DFT results

Calculations on zinc-blende AlP [F-43m] (on the lattice of GaP) with SevenNet-0 (machine-learned potential) yield a bulk elastic modulus of 85 GPa. In experiments on unstrained AlP (F-43m), the bulk modulus is 95 GPa.
With optB86b-vdW, we obtain for ordered In0.25Ga0.25Al0.5N [I-4, No. 82] a V/N of 11.9 Å³ per atom.
With GGA-PBEsol, we obtain for PbNaO2 [P4/mmm, No. 123] a calculated density of 7.939 g/cm^3, a mean NN distance of 2.269 Å, a cell parameter a of 3.476 Å, a cell parameter along the c axis of 4.538 Å and an average nearest-neighbor distance at the 6-coordinate Pb site of 2.395 Å.
With GGA-PBE, we obtain for HfSiO4 [I41/amd] (+3.6% uniaxial strain along [100], other dimensions held) a lowest zone-center optical phonon frequency (negative if imaginary) of 140.6 cm^-1.
With GGA-PBEsol, we obtain for ordered Hf0.5Ti0.5TaSi2 [R3m, No. 160] a mean density of states in a window of roughly ±0.2 eV centred on EF of 0.590 states/eV per atom.
With GGA-PBE, we obtain for Pt2NiGe2 [Amm2, No. 38] (at a pressure of 7.5 GPa) a maximum first-shell bond length around germanium of 2.695 Å and a dilatation ΔV/V of -4.404 %.
Calculations on K2PtC2 [P-3m1, No. 164] (+5.4% shear, axes [11-20] and [1-100]) with SCAN (remark: doubtful) yield a directionally averaged hole effective mass (harmonic mean) of 0.415 mₑ.
With r²SCAN, we obtain for hexagonal perovskite rubidium nickel chloride (biaxial ε∥ = -1.5%, (0001) plane) (remark: doubtful) a directionally averaged hole effective mass (harmonic mean) of 1.348 mₑ.
With GGA-PBE, we obtain for Ni2AlAs [Pmc21] (+1% biaxial strain in the (100) plane) a mean density of states in a window of roughly ±0.2 eV centred on EF of 0.358 states/eV per atom.
With GGA-PBE, we obtain for BaAg2SnS4 [I222, No. 23] a CBM effective mass of 0.33 mₑ.
With PET-OMat-S (machine-learned potential), we obtain for potassium tetrafluoropalladate(II) [I4/mmm, No. 139] a V/N of 17.8 Å³ per atom.
With GGA-PBE, we obtain for Bi3V3N8 [Pm, No. 6] a lowest zone-center optical phonon frequency (negative if imaginary) of 45.00 cm^-1.
Calculations on an ultrathin sheet of germanium diiodide (fixed SnI2 cell) with HSE yield a calculated VBM–CBM gap of 2.50 eV.
Calculations on GeSi2N4 [Cc] (-2.4% uniaxial strain along [010], other dimensions held) with GFN1-xTB (tight binding) yield an E(ε) − E(0) of 6.327 meV atom⁻¹ and a uniaxial normal stress (compression negative) of -7.880 GPa.
With GGA-PBE, we obtain for corundum-type indium(III) oxide (biaxial ε∥ = +0.5%, (10-10) plane) (remark: doubtful) a directionally averaged hole effective mass (harmonic mean) of 1.647 mₑ.
Calculations on Gd2Mn2O5 [Pbam] with PBE+U yield a formation energy of -2.88 eV atom⁻¹.
With GGA-PBEsol, we obtain for ordered Hf0.25Zr0.75O2 [P4/mmm, No. 123] (at a pressure of 7.5 GPa) a V/N of 10.5 Å³ per atom.
Calculations on SrPd2As2 [I4/mmm, No. 139] (biaxial ε∥ = +3%, (001) plane) with PET-OMat-S (machine-learned potential) yield an E(ε) − E(0) of 10.69 meV atom⁻¹ and an average in-plane stress (tensile positive) of 2.605 GPa.
Calculations on ZrMoN2 [R-3m, No. 166] with r²SCAN yield a mean density of states in a window of roughly ±0.2 eV centred on EF of 0.514 states/eV per atom and a mean magnitude of the group velocity on the Fermi surface of 4.823 10⁵ m/s.
Calculations on ordered Cd0.6Hg0.4S0.6Se0.4 [R3m, No. 160] (biaxial ε∥ = -0.5%, (0001) plane) with Stillinger-Weber (force field) yield a V/N of 25.9 Å³ per atom.
Calculations on MnTe [Cmcm] (+1.5% biaxial strain in the (001) plane) with GGA-PBEsol yield a mean density of states in a window of roughly ±0.4 eV centred on EF of 0.626 states/eV per atom, a largest local magnetic moment (spin contribution) of 3.685 μB, an E(ε) − E(0) of 2.319 meV atom⁻¹ and an average in-plane stress (tensile positive) of 1.268 GPa. In the lab, unstrained MnTe (hexagonal NiAs type, P63/mmc) shows an ordered moment of 4.8 μB (for Mn, neutron diffraction).
Calculations on Sc3InGa2N6 [C2] (on the lattice of Sc3InAl2N6) with GGA-PBEsol yield a calculated VBM–CBM gap of 1.56 eV.
Calculations on spinel CdCr2S4 [Fd-3m] with revTPSS yield a net magnetic moment μ of 0.86 Bohr magnetons per atom. As measured, it has a saturation moment per atom of 0.8571 μB.
Calculations on defect chalcopyrite cadmium thioaluminate (biaxial ε∥ = -1.2%, (110) plane) with PBEsol+D3 yield a CBM effective mass of 0.27 mₑ.
With GGA-PBEsol, we obtain for ordered MgSn0.5Ge0.5O3 [Cm, No. 8] (biaxial ε∥ = -1.6%, (100) plane) an E(ε) − E(0) of 4.100 meV atom⁻¹ and an average in-plane stress (tensile positive) of -3.287 GPa.
With AM05, we obtain for ordered W0.75Mo0.25O3 [I4mm, No. 107] a calculated direct band gap of 0.383 eV.
Calculations on cerium monotelluride [Fm-3m, No. 225] (biaxial ε∥ = +1.5%, (001) plane) with r²SCAN yield a mean density of states in a window of roughly ±0.2 eV centred on EF of 1.599 states/eV per atom, a mean magnitude of the group velocity on the Fermi surface of 2.373 10⁵ m/s, a spin polarisation near the Fermi level of 65.67 % and a largest local magnetic moment (spin contribution) of 1.087 μB. When unstrained CeTe (Fm-3m) is measured, the ordered moment is 0.3 μB (for Ce).
Calculations on ScAg3C [Pm-3m, No. 221] with GGA-PBEsol yield a mean density of states in a window of roughly ±0.2 eV centred on EF of 0.830 states/eV per atom.
With MS2, we obtain for TiTaWCo9 [P4mm, No. 99] a V/N of 11.3 Å³ per atom.
With r2SCAN+rVV10, we obtain for TlBiMo2O6 [Pmm2, No. 25] (+3% biaxial strain parallel to (100), zero out-of-plane strain) a mean density of states in a window of roughly ±0.2 eV centred on EF of 0.267 states/eV per atom and an average in-plane stress (tensile positive) of 11.00 GPa.
Calculations on AuPdSn2 [P-31m, No. 162] (at a pressure of 6 GPa) with GGA-PBEsol yield a cell parameter a of 7.084 Å, a cell parameter along the c axis of 5.506 Å, a calculated density of 11.26 g/cm^3, a mean NN distance of 2.726 Å, a shortest Au–X distance (X in the first shell) of 2.723 Å and a maximum first-shell bond length around gold of 2.753 Å.
With GGA-PBE, we obtain for TmMn9Ag2 [P63/mmc] a formation energy of 0.21 eV atom⁻¹.